RbAuO2 (Cmcm): theory against experiment

Density: calculated: r2SCAN 6.03 g/cm³; r2SCANh 6.08 g/cm³; PBEsol 6.059 g/cm³; r2SCAN+rVV10 6.34 g/cm³; PBE 5.65 g/cm³; HSE06 5.9 g/cm³ | expt.: 6.2 g/cm³ (KCuO2 type, X-ray diffraction)
Volume: calculated: PET-OMAD-S (machine-learned potential) 21.6 Å³/atom; r2SCAN+rVV10 20.6 Å³/atom; revPBE 24.7 Å³/atom; r2SCANh 21.48 Å³/atom; PBE 23.1 Å³/atom; r2SCAN+D3(BJ) 20.81 Å³/atom; r2SCAN 21.65 Å³/atom; PET-OMat-S (machine-learned potential) 22.91 Å³/atom; WC 21.81 Å³/atom; PBEsol 21.54 Å³/atom; r2SCAN+D3(BJ)-ATM 20.98 Å³/atom; MACE-MPA-0 (machine-learned potential) 23.25 Å³/atom; HSE06 22.11 Å³/atom; SevenNet-l3i5 (machine-learned potential) 22.85 Å³/atom | expt.: 20.89 Å³/atom (diffraction)